Simulation summary

Task: estimate the N12-SX result for rhombohedral platinum telluride (PtTe) [R-3m] (+1.2% [1-100] uniaxial strain).
Answer: calculated E_gap 0.00 eV
Experiment gives unstrained PtTe (R-3m) a band gap of 0 eV (a metal, no gap).

Task: estimate the DFT-PBEsol result for rhombohedral lanthanum gallium cobalt oxide (La2GaCoO6) [R-3].
Answer: average volume per atom 11.2 Å³ per atom